Zn2AsBr, substitutional S on the As site in a sheet, site fraction 1/9; LDA (remark: doubtful); work function Φ: 3.4 eV
(11-20) AlB2-type CrB<sub>2</sub> surface, t<sub>film</sub> = 5.9 Å; r2SCAN; work function Φ: 5.5 eV [experimental value: CrB2 (P6/mmm): work function = 3.36 eV (thermionic constant term, thermionic emission)]
FeB-type TiSi (Pnma), (100) surface, 9.8 Å film; PBE; work function Φ: 3.0 eV
(111) fcc Au surface, t<sub>film</sub> = 16.5 Å; PBEsol; work function Φ: 5.2 eV [experimental value: work function = 5.503 eV (fcc, (111) face, 30 K, laser ARPES)]
(100) Ni<sub>2</sub>Cu<sub>3</sub> surface (C2/m), t<sub>film</sub> = 3.6 Å; r2SCAN+rVV10; work function Φ: 4.8 eV
Al<sub>2</sub>Cu, (110) slab, around 8 angstroms thick, outermost aluminum swapped out for indium; PBE; work function Φ: 4.2 eV
(001) TiGeSi surface (C2/c), t<sub>film</sub> = 4.3 Å; PBEsol; work function Φ: 4.0 eV
(11-20) δ′-NbN surface (P6<sub>3</sub>/mmc), t<sub>film</sub> = 9.0 Å; PBEsol; work function Φ: 4.0 eV [experimental value: NbN (phase not stated): work function = 3.92 eV]
(010) ZrTi<sub>2</sub>N<sub>3</sub> surface (Immm), t<sub>film</sub> = 8.8 Å; rev-vdW-DF2; work function Φ: 2.9 eV
(110) rock-salt ScN surface (Fm-3m), t<sub>film</sub> = 8.0 Å; PBE; work function Φ: 3.2 eV
(110) Heusler VMn<sub>2</sub>Al surface (Fm-3m), t<sub>film</sub> = 4.1 Å; r2SCAN+rVV10 (remark: doubtful); work function Φ: 4.6 eV
ordered W<sub>0.5</sub>Mo<sub>0.5</sub>Te<sub>2</sub>, Sb<sub>Te</sub> defect (site 2 of 4) in a sheet, 1-in-24 replacement; PBE (remark: doubtful); work function Φ: 4.6 eV